1. (101̄1)-oriented Cu₃Ge surface [P6₃/mmc], 12.2 Å thick: LDA (VWN) (remark: doubtful: it includes the strain energy of another functional's geometry) specific surface energy 1.6 J/m²
2. CsSnGaF₆ [P1], neutral F vacancy (site 2 of 6), calculated in a cell of 27 atoms: r2SCAN net spin magnetic moment per cell 1 Bohr magnetons
3. Al3P2As [P-4m2], neutral Al vacancy (site 4 of 4), 48-atom cell: r2SCAN average nearest-neighbor outward relaxation at the defect site 0.133 Å, maximum host-atom displacement 0.178 Å
4. CuZn2P2O8 [P-1], (001) surface, 12.3 Å film: r2SCAN+D3(BJ) net spin moment 0.1 Bohr magnetons per atom
5. KLi₃Ta₄O₁₂ [Im3̄], N replacing O, 1 in every 24 substituted: HSE06 (remark: doubtful: it includes the strain energy of another functional's geometry) substitution energy E_sub 5.4 eV
6. TaMo₃S₆Se₂ [P6̄m2]: rVV10 density of states within about 0.4 eV of the Fermi energy 0.215 states/eV per atom
7. Y₃CuAl₃Ge₂ [P6̄2m]: PBEsol lowest optical phonon frequency at Γ (imaginary shown as negative) 110.7 1/cm
8. YNi₂Ge [P6₃/mmc]: r2SCAN+rVV10 computed energy band gap 0.0 eV
9. YRhPtSi2 [Cmme], Ca substituting for Y, 1 in 6: HSE06 density of states within about 0.4 eV of the Fermi energy 0.253 states/eV per atom
10. HfTi₃Pd₂ [P4mm]: r2SCAN+rVV10 density of states within about 0.4 eV of the Fermi energy 0.681 states/eV per atom
11. (110)-oriented ScZrRuAg surface [P4mm], 9.0 Å thick: HSEsol+SOC density of states within about 0.2 eV of the Fermi energy 0.516 states/eV per atom
12. HfZrTaS₆ [P312], 2D sheet, 1L: HSE06+D3(BJ) vacuum work function 5.2 eV
13. Cs2AuMnBr6 [I4/mmm], (100) surface, 7.7 Å film: PBEsol largest local magnetic moment (spin contribution) 3.674 Bohr magnetons
14. (110)-oriented wolframite NiWO₄ surface, 7.1 Å thick: LDA+U (remark: not the ground state) computed energy band gap 1.6 eV; vs measured: NiWO4 (P2/c): optical gap 3.0 eV (from a Tauc plot that assumes an indirect gap, at room temperature, by optical absorption, on a platelet of compacted powder)
15. PdV₂S₂Se₄ [C2/m], neutral Pd antisite on the S site, calculated in a cell of 27 atoms: SCAN+rVV10 density of states within about 0.4 eV of the Fermi energy 0.324 states/eV per atom
16. ZrIrGa₂ [Cmcm]: r2SCAN density of states within about 0.2 eV of the Fermi energy 0.379 states/eV per atom